{"compound": "pyrochlore neodymium stannate", "method": "r²SCANh", "remark": "without LO-TO splitting", "highest-frequency Γ mode without LO–TO splitting [1/cm]": 725, "lab value": "highest zone-centre phonon 720 cm⁻¹ (Raman)"}
{"compound": "tetragonal ZnBeO2", "space_group": "I-42d", "method": "HSEsol", "remark": "without LO-TO splitting", "highest-frequency Γ mode without LO–TO splitting [1/cm]": 739}
{"compound": "α-manganese molybdate", "space_group": "C2/m", "method": "r²SCAN+U+rVV10", "remark": "without LO-TO splitting", "highest-frequency Γ mode without LO–TO splitting [1/cm]": 953, "lab value": "highest zone-centre phonon 944 cm⁻¹ (powder, Raman spectroscopy)"}
{"compound": "orthorhombic magnesium orthogermanate (Mg2GeO4)", "space_group": "Cmc2_1", "method": "r²SCAN0", "remark": "without LO-TO splitting", "highest-frequency Γ mode without LO–TO splitting [1/cm]": 793, "lab value": "Mg2GeO4 (Fd-3m): highest zone-centre phonon 777 cm⁻¹ (powder, Raman)"}